MACE-MPA-0 (machine-learned potential) predicts that B27 TiSi (uniaxial strain ε = -1% along [001]) has a mean atomic volume of 14.6 Å³/atom.

DFT-PBE gives orthorhombic barium zirconium ruthenium oxide (Ba$_{2}$ZrRuO$_{6}$) (space group Cmmm) (in the unit cell of Ba$_{2}$TiRuO$_{6}$) a N(E) within ~0.2 eV of E$_{F}$ of 0.371 states/eV per atom and a spin polarisation near the Fermi level of 12.71 %.

Stillinger-Weber (force field) gives orthorhombic ordered HgS$_{0.4}$Se$_{0.4}$Te$_{0.2}$ (space group C222) a bulk modulus B of 55 GPa.

DFT-r2SCAN gives wolframite-type FeWO$_{4}$ (ferromagnetic order) a total magnetic moment per atom of 0.67 μB per atom.

DFT-r2SCAN gives rock-salt ZrN (space group Fm-3m) a mean atomic volume of 12.1 Å³/atom. Experiment gives it a volume of 11.99 Å³/atom (diffraction).

GFN1-xTB (tight binding) predicts that Si6C5Ge (space group P3m1) (at 3 GPa) has a mean atomic volume of 13.0 Å³/atom.

DFT-HSE06 predicts that SiGe7 (space group P-43m) (-1% biaxial strain in the (110) plane) has a calculated smallest valence-to-conduction band gap at the same k-point of 0.971 eV.

optB88-vdW predicts that rhombohedral GeBi$_{2}$Te$_{4}$ (space group R-3m) has an effective mass of electrons of 0.13 mₑ.